| Crystal | Space group | System | Method | Remark | Result | experimental value |
|---|---|---|---|---|---|---|
| YAlC(110) | Cmcm | t_film = 6.5 Å | rMS-RPBEl | - | density of states within about 0.2 eV of the Fermi level 0.292 states/eV per atom | - |
| RbK₂Bi(112̄0) | P6̄m2 | t_film = 6.2 Å | DFT-PBEsol | - | surface energy 0.2 J/m2 | - |
| CsTlCu2Cl4 | I222 | (100) surface, 18.4 Å film | DFT-r2SCAN | - | electron affinity 2.5 eV | - |
| Cu2ZrF8 | I422 | (101) surface, 14.1 Å film | r2SCAN+D3(BJ)-ATM | - | electron affinity 6.9 eV | - |
| TiPd₂ | I4/mmm | Au on the Pd site (Au_Pd), 1 of 18 replaced | DFT-PBEsol | - | substitution energy 0.0 eV | - |
| SnGe₃SeSTe₂ | Pm | - | DFT-PBEsol | - | density 5.936 g/cm³; mean distance to the nearest neighbour 2.746 Å; lattice constant a 7.072 Å; lattice constant b 4.077 Å; lattice constant c 13.84 Å; β of the conventional cell 99.71 ° | - |
| Hf₂Pt₂S₃Se₅ | Cm | two-dimensional structure, 1-layer-thick film | rVV10 | doubtful | ionization potential 5.6 eV | - |
| Sr₂In₃Bi₂(110) | C2/m | t_film = 9.5 Å | rVV10 | - | density of states within about 0.2 eV of the Fermi level 0.454 states/eV per atom | - |
| SrPd2P4 | I4/mmm | - | vdW-DF-C09 | - | volume 19 Å³/atom | - |
| MgPd₂Ga | P4/mmm | Zn on the Ga site (Zn_Ga), 1 of 8 replaced | HISS | - | density of states within about 0.4 eV of the Fermi level 0.286 states/eV per atom | - |
| Cu₂Ge₃O₈(110) | C2/m | t_film = 9.7 Å | DFT-r2SCAN | not the ground state | electron affinity 5.8 eV | - |
| TiTa₅W₆(001) | Immm | t_film = 20.3 Å | HISS | - | theoretical band gap 0.0 eV | - |
| Ba₂Ir₃O₉ | I23 | Co on the Ir site (Co_Ir), 1 of 6 replaced | PBEsol+U | - | density of states within about 0.4 eV of the Fermi level 0.623 states/eV per atom; spin polarisation near the Fermi level 10.52 %; net spin moment of the cell 1.328 μB; largest spin moment on one atom 2.787 μB | - |
| wolframite-type InVO₄(001) | - | t_film = 4.9 Å | DFT-HSE06 | - | surface energy 0.5 J/m2 | - |
| TlCdAsBr₆(112̄0) | P312 | t_film = 13.9 Å | DFT-r2SCAN | - | mean distance to the nearest neighbour 2.578 Å; distance between the film's outermost nuclei 16.07 Å; shortest distance between two atoms 2.342 Å | - |
| Y2TeS | P63/mmc | (11-20) surface, 8.0 Å film | DFT-PBEsol | - | work function 3.1 eV | - |
| X1-Gd₂SiO₅ | - | As on the Si site (As_Si), 1 of 4 replaced | DFT-r2SCAN | - | theoretical widest gap near the Fermi level 2.017 eV; theoretical gap between filled and empty levels 1.265 eV | undoped Gd2SiO5 (P21/c): band gap = 5.95 eV |
| BeCu₂I₄(101) | I4̄2m | t_film = 5.3 Å | WC | doubtful: it includes the strain energy of another functional's geometry | surface energy 0.1 J/m2 | - |
| LuCu₂O₄ | I4₁/a | neutral F interstitial defect (Fᵢ), 28 atoms per supercell | DFT-r2SCAN | - | density of states within about 0.4 eV of the Fermi level 0.204 states/eV per atom; spin polarisation near the Fermi level 71.96 %; net spin moment of the cell 3 μB; largest spin moment on one atom 0.392 μB | - |
| FePd₉Sn₂ | P4/mmm | neutral O interstitial defect (Oᵢ), 24-atom cell, μi = μi(pure element) | DFT-r2SCAN | doubtful: it includes the strain energy of another functional's geometry | formation energy 1.5 eV | - |
| Zn₂CuAg₁₂ | Immm | - | DFT-PBEsol | - | formation energy 0.0 eV/atom | - |
| Hf₆MnP₂ | P6̄2m | - | MACE-MPA-0 (machine-learned potential) | - | bulk modulus 139 GPa | - |
| Ga₃Al₂As₃Sb₂(010) | Cm | t_film = 4.1 Å | HISS+SOC | - | theoretical smallest direct gap 2.418 eV | - |
| Hf₄AuGeN₂ | P6̄m2 | - | DFT (LDA) | - | density of states within about 0.2 eV of the Fermi level 0.365 states/eV per atom | - |